## orthorhombic CuInSnS$_{4}$ [Imma, no. 74]
hybrid DFT (HSE06) results
calculated minimum direct band gap: 1.49 eV
measured: CuInSnS4 (I-4): band gap 1.4 eV (nanostructure, UV-vis absorption)

## cubic ZnTe (zinc telluride) [F$\bar{4}$3m, no. 216]
r2SCAN+rVV10 results
cell volume per atom: 28.1 Å3/atom
measured: volume 28.08 Å³/atom (diffraction)